With r2SCAN+rVV10, we obtain for PdHg<sub>4</sub> (#229) (spin-unpolarized) a B<sub>0</sub> of 69 GPa.
With DFT-r2SCAN, we obtain for potassium metathioborate (#15) a volume per atom of 22.3 Å³/atom. When KBS2 (R-3c) is measured, the volume is 24.41 Å³/atom (diffraction).
Calculations on Cs<sub>2</sub>Tl<sub>5</sub>SbF<sub>10</sub> (#8) with r2SCAN+rVV10 yield a volumetric mass density of 6.70 g/cc and a cohesive energy E<sub>c</sub> of 3.65 eV atom⁻¹.
With PBEsol+DMFT at 600 K, paramagnetic, we obtain for Sr2NiTaO6 (I4/m) (double counting: following, kelvin: 600) a PM-phase electronic gap within DMFT of 0.0 eV, a ratio of the DMFT effective mass to the band mass of 3.9, a DMFT electronic specific heat coefficient per formula unit of 17.1 mJ/(mol K²), a largest screened local moment along one axis from paramagnetic DMFT of 1.0 μB and a max. local √⟨m_z²⟩ (DMFT) of 1.36 μB.
With DFT-r2SCAN, we obtain for Yb3Mg3Ga2Ge (P-62m) an elastic shear modulus of 37 GPa and an E of 90 GPa.
Calculations on Na<sub>2</sub>CrS<sub>2</sub> (#36) with DFT-r2SCAN yield a formation energy per atom of -1.10 eV atom⁻¹.
Calculations on TaBO (#164) with r2SCAN+rVV10 yield a formation energy per atom of -1.65 eV atom⁻¹.
Calculations on CsZnVF<sub>6</sub> (#74) with DFT-r2SCAN yield a net magnetization of 0.00 μB/atom.
Calculations on Gd<sub>2</sub>Ir<sub>7</sub> (#166) with DFT-r2SCAN yield a formation energy per atom of -0.52 eV atom⁻¹.
With DFT-r2SCAN, we obtain for chlorine pentafluoride (#62) (spin-unpolarized) a formation energy per atom of -0.67 eV atom⁻¹.
Calculations on TlAl3Te5 (Cc) with DFT-r2SCAN yield a formation energy per atom of -0.55 eV atom⁻¹.
Calculations on NaRaSF (R-3m) with DFT-r2SCAN yield a net magnetization of 0.00 μB/atom.
Calculations on LiCaC<sub>2</sub>N (#8) with DFT-r2SCAN yield a net magnetization of 0.00 μB/atom.
With DFT-HSE06, we obtain for AcTh2PS4 (Pna21) a calculated bandgap energy of 1.31 eV.
Calculations on NbSeBr (R3m) with r2SCAN+D4 yield a largest atomic magnetic moment of 0.45 μB, a J<sub>s</sub> of 0.08 T and a magnetic energy difference ΔE = E<sub>other</sub> − E<sub>FM</sub> (lowest-energy other order) of 0.0 meV per magnetic atom.
Calculations on AgB<sub>6</sub>S<sub>3</sub> (#148) with DFT-PBE yield a net magnetization of 0.00 μB/atom.
Calculations on RbMnOCl<sub>2</sub> (#140) with r2SCAN+U yield a volume per atom of 20.9 Å³/atom.
With DFT-HSE06, we obtain for Lu<sub>5</sub>Al<sub>3</sub>O<sub>12</sub> (#230) a net magnetization of 0.00 μB/atom.
With r2SCAN+rVV10, we obtain for Li<sub>4</sub>YbAs<sub>2</sub> (#166) (remark: the magnetic order is undecided) a largest atomic magnetic moment of 0.10 μB, a J<sub>s</sub> of 0.01 T, an abs((N_↑ − N_↓)/(N_↑ + N_↓)) at E<sub>F</sub> of 79 % and a magnetic energy difference ΔE = E<sub>other</sub> − E<sub>FM</sub> (lowest-energy other order) of 1 meV per magnetic atom.
Calculations on ordered Ba<sub>0.5</sub>Ca<sub>1.5</sub>SiO<sub>4</sub> (#147) with DFT-r2SCAN yield a formation energy per atom of -3.29 eV atom⁻¹.
Calculations on KScV<sub>3</sub>O<sub>5</sub> (#10) with r2SCAN+U yield a volume per atom of 11.4 Å³/atom.
With DFT-r2SCAN, we obtain for LiAg<sub>2</sub>VO<sub>4</sub> (#121) a net magnetization of 0.00 μB/atom.
Calculations on LiBiSe<sub>2</sub> (#164) with HSEsol yield a volume per atom of 23.5 Å³/atom.
With DFT-r2SCAN, we obtain for LuNpO<sub>4</sub> (#123) a formation energy per atom of -3.58 eV atom⁻¹.
Calculations on alpha-LiNH2 (I-4) with DFT-HSE06 yield a net magnetization of 0.00 μB/atom.
Calculations on La<sub>2</sub>Os<sub>2</sub>Ir<sub>3</sub>B<sub>4</sub> (#69) with DFT-PBE yield a formation energy with respect to competing phases of 20 meV atom⁻¹.
With DFT-r2SCAN, we obtain for magnesium metaborate (#15) a formation energy per atom of -2.73 eV atom⁻¹.
With DFT-r2SCAN, we obtain for Sc<sub>4</sub>Ru<sub>7</sub>SiAs<sub>5</sub> (#129) a volume per atom of 15.5 Å³/atom.
Calculations on HfNb<sub>3</sub>Co<sub>8</sub> (#160) with DFT-r2SCAN yield a formation energy per atom of -0.11 eV atom⁻¹.
With DFT-r2SCAN, we obtain for CsTcH<sub>8</sub> (#9) a volume per atom of 11.4 Å³/atom.
Calculations on Al2SiO2N2 (Cmc21) with DFT-HSE06 yield a calculated bandgap energy of 4.20 eV. Experimentally, Al2SiO2N2 (beta-sialon, P63/m) has a band gap of 5.0 eV (ceramic).
With DFT-r2SCAN, we obtain for Li2SiN2 (I-42d) a formation energy per atom of -1.12 eV atom⁻¹.